First-principles data

Ba2TeSe (P4/mmm) by AM05 → volume per atom 34 Å3/atom
YAG (Y3Al5O12) (Ia-3d) by DFT (LDA) (remark: doubtful: it includes the strain energy of another functional's geometry) → formation energy from the elements -3.8 eV/atom [observed: formation enthalpy -7177 kJ/mol (298 K, calorimetry)]
BaYLiSSe2 (Cmcm, No. 63) by hybrid DFT (HSE06) → calculated energy gap 2.4 eV
Sr4ZnO5 (I4/m, No. 87) by DFT (PBEsol) → volume per atom 15 Å3/atom